Calculated properties

RhNb₇(112̄0) slab (space group R3̄m)
functional: r2SCAN
adsorption energy of the undissociated N₂ molecule with the r²SCAN meta-GGA: -3.03 eV

C₆H₉AsO₆ (space group R3c)
functional: HSE06
calculated Eg^dir: 6.39 eV
calculated fundamental gap including spin–orbit effects: 6.30 eV

Bi₄Sc₅Te (space group I4/m)
functional: r2SCAN+rVV10
remark: 100% if the elements aren't told apart
percentage area of the main crystallographic form in the equilibrium habit: 67 %

Nb₃GaO₉ (space group C2/c)
functional: r2SCAN
B0: 21 GPa

Al₆Co₅Li (space group P3̄m1)
functional: r2SCAN
shear modulus μ: 124 GPa
Young's modulus of elasticity: 298 GPa

ordered TiGa₀.₅Al₀.₅(111) slab (space group P4/mmm), slab: large
functional: RPBE
Ead of Cl using RPBE: -2.023 eV

ZnEr₂S₄ (space group Pnma), point defect Ba_Er
functional: r2SCAN, against HSE06's band edges
remark: 4f levels left out
position of the defect's donor level below E_CBM: 2.96 eV
acceptor energy level EA measured from the top of the valence band: 0.40 eV
distance of the deepest charge transition level from the closer band edge: 0.40 eV

NiPb₂LiO₆ (space group P1), neutral point defect V_O
functional: r2SCAN
total magnetic moment change ΔM upon vacancy formation: 0.03 μB

Ba2LaSbO6 (space group R-3)
functional: HSE06, of the electrons alone, at long wavelengths
optical anisotropy Δn: 0.019
refractive index n: 1.958

GaHg₂CuS₄ (space group I4̄)
functional: r2SCAN+rVV10
B0: 74 GPa

Ruddlesden-Popper SnBa₂O₄(001) slab
functional: r2SCAN+rVV10
ionization energy: 3.89 eV

Ni₆Fe₅Ge (space group Immm)
functional: r2SCAN
magnetic moment per atom: 1.50 μB/atom

IrTm₇S₅ (space group Cmc2₁)
functional: r2SCAN
atomic volume: 21.2 A^3/atom

SmRhBi (space group Pnma), (010) surface
functional: r2SCAN+rVV10
specific surface energy: 1.21 J/m^2

AuSO4 (space group Pbca)
functional: r2SCAN+rVV10
formation enthalpy: -0.94 eV atom⁻¹

AuLaS₂ (space group Pbcm)
functional: r2SCAN
formation enthalpy: -1.57 eV atom⁻¹

CuCaSeF(100) slab (space group P4/nmm)
functional: HSE06, as a correction to r2SCAN
ionisation potential at the HSE06 level: 4.40 eV
electron affinity χ calculated with HSE06: 1.88 eV

ZnMoTeO6 (space group P21212)
functional: r2SCAN+D4
remark: without LO-TO splitting
maximum zone-center phonon frequency (no LO-TO splitting): 982 cm^-1

Bi₃InPd₁₂(001) slab (space group P4/mmm)
functional: r2SCAN
specific surface energy: 1.11 J/m^2

FeZrI6 (space group P-31c), (2-1-12) surface
functional: r2SCAN+rVV10
specific surface energy: 0.27 J/m^2

chalcopyrite-type SnZnSb₂
functional: HSE06
calculated Eg^dir: 0.49 eV
calculated fundamental gap including spin–orbit effects: 0.25 eV
density: 5.61 g/cm^3
decomposition energy (negative if stable): -35 meV/atom
lab value: band gap 0.4 eV (chalcopyrite), band gap 0.4 eV, density 5.752 g/cm³ (chalcopyrite, X-ray)

Ti₄BaO₉ (space group Pmmn)
functional: r2SCAN
formation enthalpy: -3.39 eV atom⁻¹

Cd₃Li₂Cl₈ (space group C2/m)
functional: r2SCAN+rVV10
B0: 31 GPa

In₃Te₄ (space group R3̄m)
functional: optB86b-vdW
atomic volume: 30.9 A^3/atom